Simulation summary

Rb6OSe2 (Fm-3m, no. 225) was studied in the Bethe-Salpeter equation (on r²SCAN's bands), where its Bethe-Salpeter binding energy Eb of the first singlet exciton equals 0.299 eV, its first bright exciton energy above S1 equals 0.000 meV, its total oscillator strength f_tot of the first bright exciton equals 0.50 per nm³ and its oscillator strength of the first bright exciton along its strongest polarization direction equals 0.5 per nm³. Within r2SCAN, intermetallic PdCd2 (Pnma, no. 62) is found to have a ρ_calc of 10.09 g/cm^3, a formation energy ΔEcp relative to the most competing phases of 5 meV atom⁻¹, a crystal binding energy relative to isolated atoms of 2.41 eV/atom and a density of states at the Fermi level of 0.26 per eV per atom. Os2PtBe (P4mm) was studied in r2SCAN, where its mean atomic volume equals 12.8 Å³/atom. Within HSE06, intermetallic CaAuBi (P63mc, no. 186) is found to have a calculated band gap Eg of 0.00 eV. Within r2SCAN, zinc fluoride (ZnF2) (Pbcn, no. 60) is found to have a r2SCAN anisotropy ratio (max/min) of the lattice thermal conductivity κL at 300 K of 1.2, a lattice thermal conductivity along the least conductive direction at 300 K (r2SCAN) of 4.89 W/(m·K), a mean ratio of phonon line width to phonon frequency at 300 K (DFT-BTE, r2SCAN) of 3.2 %, a LTC in the direction of easiest heat flow at 300 K from the phonon Boltzmann equation at the r2SCAN level of 5.69 W/(m·K), a Λ50 at 300 K (phonon BTE, r2SCAN) of 15.1 nm and an average lattice thermal conductivity κL at 300 K without isotope scattering (Boltzmann transport equation, r2SCAN) of 5.20 W/(m·K). Within r2SCAN, LiThCuP2 (lithium thorium copper phosphide) (P-3m1, no. 164) (temperature: 300) is found to have a proportion of heat-carrying phonon scattering due to four-phonon interactions in an r2SCAN BTE calculation at 300 K of 23 % and a Λ50 at 300 K (phonon BTE, r2SCAN) of 22.4 nm. Ac2ZnO4 (actinium zinc oxide) (Cmce, no. 64) was studied in r²SCAN, averaged at 300 K, where its average hole effective mass equals 0.72 m_0. Within HSE06, HfNI (Pmmn) is found to have a calculated smallest direct band-gap energy Eg,dir of 2.63 eV. RbC2O2 (P4/mmm, no. 123) was studied in r²SCAN+rVV10, where its mean atomic volume equals 17.4 Å³/atom. MgZr3N4 (Pm-3m) was studied in phonons alone in PBEsol, at 300 K, where its electron mean free path at 300 K equals 9.8 nm. HfOBr2 (Immm, no. 71) was studied in r²SCAN+rVV10, where its net magnetic moment μ equals 0.00 μB/atom. CsK2Cu3P2 (cesium potassium copper phosphide) (R-3m, no. 166) was studied in r2SCAN, where its ρ_calc equals 3.92 g/cm^3, its formation energy ΔEcp relative to the most competing phases equals -19 meV atom⁻¹ and its crystal binding energy relative to isolated atoms equals 3.03 eV/atom. intermetallic DyPt3Ga2 (P63/mmc, no. 194) was studied in r2SCAN, where its E_form equals -1.04 eV/atom. Within r²SCAN+rVV10, PbPtF6 (lead platinum fluoride) (R-3m, no. 166) is found to have an E_form of -2.01 eV/atom. TiCs2As2O6 (R-3m, no. 166) was studied in HSE06, where its E_form equals -1.91 eV/atom. CsAc2CuSe3S (Cmcm) was studied in HSE06, where its calculated band gap Eg equals 2.13 eV. Within an optimally tuned hybrid (PBE-based, with a spin-orbit correction), yttrium iodide (YI3) (R-3, no. 148) is found to have a calculated direct–fundamental bandgap difference (optimally tuned hybrid functional) of 0.40 eV. In experiments on Al2Se3 (Cc), the band gap is 3.1 eV. Al2Se3 (Cc) was studied in HSE06+D3, where its calculated band gap Eg equals 3.04 eV. Within r2SCAN, Cs2CuP (cesium copper phosphide) (Cmcm, no. 63) is found to have a ρ_calc of 4.53 g/cm^3, a formation energy ΔEcp relative to the most competing phases of -26 meV atom⁻¹ and a crystal binding energy relative to isolated atoms of 2.56 eV/atom. Within PBEsol, Zr2BBi (P63/mmc, no. 194) is found to have a net magnetic moment μ of 0.00 μB/atom. intermetallic MgZnGa (P63mc, no. 186) (wavelength: 300, thickness: 10) was studied in PBEsol, where its lowest plasma energy ħω_p over all polarisations equals 6.99 eV, its ratio of the two largest principal plasma energies (smaller/larger) equals 0.71, its reflectance R at λ = 300 nm equals 82 %, its plasmonic quality factor −ε1/ε2 at 300 nm equals 2.64, its L* equals 90 and its a* equals 1. intermetallic Li5Sc3 (P4/mmm, no. 123) was studied in r2SCAN, where its site magnetic moment (max.) equals 0.66 μ_B, its saturation magnetization equals 0.00 T, its modulus of the electron spin polarization P(EF) equals 0.0 % and its energy by which FM order is favored over the best competing order equals -7.2 meV per magnetic atom. Lu2GeI2 (R-3m) was studied in vdW-DF3-opt2, where its mean atomic volume equals 30.3 Å³/atom. intermetallic BaAg (Cmcm, no. 63) was studied in phonons alone in PBEsol, at 300 K, where its electron mean free path at 300 K equals 7.5 nm. Rb2AuP (rubidium gold phosphide) (Cmcm, no. 63) was studied in r²SCAN+rVV10, where its net magnetic moment μ equals 0.00 μB/atom. ScZrTcPt (F-43m) was studied in phonons alone in r²SCAN, at 300 K, where its electron mean free path at 300 K equals 24.1 nm. Within linear response in r²SCAN, MgHg2 (I4/mmm) is found to have an electron-phonon coupling strength of 0.62. Within PBE with spin-orbit coupling, CdIn2Te3 (cadmium indium telluride) (P3m1, no. 156) is found to have a PBE+SOC band gap of 0.00 eV. Within r2SCAN, ZnMg2TeO6 (P-1, no. 2) is found to have an effective mass of electrons of 0.39 m_0. BaGe3Te4 (R-3m) was studied in r²SCAN+rVV10 with independent particles and HSE06's gap, where absorption reaches 1 per μm, where its photon energy at which the absorption coefficient reaches 1 μm⁻¹ equals 1.26 eV. Ca3Zr2TiO9 (P3c1) was studied in r2SCAN, where its E_form equals -3.52 eV/atom. ThC3 (thorium carbide) (C2/m, no. 12) was studied in r2SCAN, where its mean atomic volume equals 16.5 Å³/atom.